Cd4Zn2Se5Te [Cm] by r²SCAN -> average volume per atom 27.8 Å³ per atom
InAl2NAs2 [Cm] by r²SCAN -> average volume per atom 19.3 Å³ per atom
CsAgCdTe2 [I-4m2, tetragonal] by r²SCAN -> average volume per atom 34.4 Å³ per atom
CoNiPt2Se8 [P1, triclinic] by rVV10 -> average volume per atom 20.3 Å³ per atom
ScZr3Cu4 [P4/mmm, tetragonal] by r²SCAN -> average volume per atom 17.2 Å³ per atom
Zr3CoNi2Al3 [P-62m, hexagonal] by PBEsol -> average volume per atom 15.5 Å³ per atom
Ba3Ag7In2 [R-3m] by PET-OMat-S (machine-learned potential) -> average volume per atom 26.9 Å³ per atom
Ca4Mg [I4/m, tetragonal] by PET-OMAD-S (machine-learned potential) -> average volume per atom 36.4 Å³ per atom
CaMgAuIn [C2/m] by r²SCAN -> average volume per atom 23.8 Å³ per atom
Cd2HgTe3 [Cmc21] by r²SCAN+rVV10 -> average volume per atom 34.7 Å³ per atom
Y4CoNi3Sn2 [Cm, monoclinic] by PET-OMat-S (machine-learned potential) (remark: doubtful: it relaxed to a cell whose proportions differ from the given one's by over 8%) -> average volume per atom 20.2 Å³ per atom
GaSiO3 [P-31m] by PBEsol -> average volume per atom 11.5 Å³ per atom
PtBiSb [P213] by SevenNet-0 (machine-learned potential) -> average volume per atom 25.1 Å³ per atom
NbMoCo4 [P-3m1, trigonal] by SevenNet-0 (machine-learned potential) -> average volume per atom 12.5 Å³ per atom
CrIrNi [P21/m] by r²SCAN -> average volume per atom 12.0 Å³ per atom
MnPd2Pt2Zn3 [Pmmm] by r²SCAN+rVV10 -> average volume per atom 14.1 Å³ per atom
V4W [R-3m, rhombohedral] by PET-OMat-S (machine-learned potential) -> average volume per atom 14.0 Å³ per atom
Sc5Al3 [I4/mmm, tetragonal] by PET-OMat-S (machine-learned potential) -> average volume per atom 20.7 Å³ per atom
Na2PbGeCl6 [R3, rhombohedral] by PET-OMAD-S (machine-learned potential) -> average volume per atom 27.0 Å³ per atom
Rh6SnPb [Cmmm, orthorhombic] by PBEsol (remark: doubtful: it relaxed to a cell whose proportions differ from the given one's by over 8%) -> average volume per atom 15.2 Å³ per atom
Ba3SrV2O8 [Amm2, orthorhombic] by r²SCAN -> average volume per atom 14.5 Å³ per atom
Pb4Sn4Se5STe2 [Fmm2, orthorhombic] by PET-OMat-S (machine-learned potential) -> average volume per atom 30.0 Å³ per atom
Sn2Zr3Se8 [C2/m, monoclinic] by PBEsol -> average volume per atom 26.9 Å³ per atom
Ba6Os2N6O [R-3, rhombohedral] by SevenNet-0 (machine-learned potential) -> average volume per atom 22.6 Å³ per atom
Pt3Cu4 [I4/mmm, tetragonal] by SevenNet-0 (machine-learned potential) -> average volume per atom 13.4 Å³ per atom
CaCrO3 [Pnma, orthorhombic] by PBEsol (remark: not the ground state) -> average volume per atom 10.3 Å³ per atom
Be2Ru [P63/mmc] by PBEsol -> average volume per atom 9.4 Å³ per atom
Ti3In [Pm-3m, cubic] by PBEsol -> average volume per atom 17.4 Å³ per atom
ZrNi2Si2 [I4/mmm, tetragonal] by r²SCAN+rVV10 -> average volume per atom 13.5 Å³ per atom; vs measured: volume 13.61 Å³/atom (diffraction)
Sn4HgSe5 [C2/m, monoclinic] by r²SCAN -> average volume per atom 26.6 Å³ per atom
Sn4S4Te3Se [Pm, monoclinic] by r²SCAN+D3(BJ) -> average volume per atom 27.2 Å³ per atom
ScRu2P2 [I4/mmm, tetragonal] by PET-OMat-S (machine-learned potential) -> average volume per atom 14.9 Å³ per atom